DFT results

manganese nitride (Mn₃N₂) (space group I4/mmm) / r²SCAN+SOC (remark: not the ground state) / density of states within about 0.2 eV of the Fermi energy: 0.565 states/eV per atom / maximum local spin moment: 3.127 Bohr magnetons / magnitude of the largest atomic orbital magnetic moment: 0.010 Bohr magnetons [measured: ordered moment = 3.4 μB (for Mn, 11 K, neutron powder diffraction)]
Ga2GeN (space group P63/mmc) / PET-OMat-S (machine-learned potential) / mean atomic volume: 15 Å³ per atom
iron cobalt aluminum silicide (Fe₂Co₂Al₃Si) (space group P4/mmm) / PBEsol / mean atomic volume: 11 Å³ per atom
BiSbSe4 (space group P-1) / vdW-DF-C09 (remark: doubtful) / hole effective mass (harmonic mean over directions): 0.347 m_e
barium strontium lead sulfide (Ba₂SrPbS₄) (space group P2/m) / r²SCAN (remark: doubtful) / hole effective mass (harmonic mean over directions): 0.624 m_e
intermetallic SrCuIn₃ (space group I4mm) / HSE06 / compression modulus: 48 GPa
intermetallic Ta₆InBi (space group Pm3̄) / r²SCAN (remark: doubtful: the cell is unstable against strain in DFT) / compression modulus: 182 GPa
intermetallic ScZrBi (space group P4/nmm) / PBEsol (remark: without LO-TO splitting) / maximum zone-center phonon frequency (no LO-TO splitting): 236 cm^-1